DFT results

Compound & Symmetry & Functional & Average volume per atom [Å3/atom] & observed \\
\hline
platinum monogermanide & P2_13 & PET-OMat-S (machine-learned potential) & 16.9 & PtGe (Pnma): volume = 16.14 Å³/atom (diffraction) \\